Simulation summary

We ran DFT (PBEsol) on Nb$_2$CN (P$\bar{3}$m1, #164) (under +2% of biaxial strain in the (0001) plane) and found that its unit-cell parameter a is 3.073 angstrom and its lattice parameter c is 5.368 angstrom.
We ran DFT (PBEsol) on Ba$_3$Si$_4$ (P4$_2$/mnm, #136) and found that its unit-cell parameter a is 8.388 angstrom and its lattice parameter c is 11.80 angstrom. When Ba3Si4 (P42/mnm) is measured, a = 8.523, c = 11.832 Å.
When BiSbSeTe2 (Pm) is calculated with PBE+D3(BJ), the unit-cell parameter a is 7.338 angstrom, the cell parameter along the b axis is 4.235 angstrom, the lattice parameter c is 10.17 angstrom, the ρ is 7.200 g cm⁻³, the ⟨d$_{NN}$⟩ is 2.961 angstrom and the ∠(a, c) of the conventional cell is 104.0 °.
We ran DFT (PBEsol) on BaNiSe$_2$ (R$\bar{3}$m, #166) and found that its unit-cell parameter a is 4.087 angstrom and its lattice parameter c is 19.47 angstrom.